Computed values

Within r²SCAN, Cs3Sb2(NO3)3F6 (C2/c) is found to have a volume of 18.1 Å³/atom. When it is measured, the volume is 18.16 Å³/atom (diffraction).
Within r²SCAN, Y₈GeSi₃Se₄ (No. 166) is found to have a states at the Fermi level of 0.14 per eV per atom.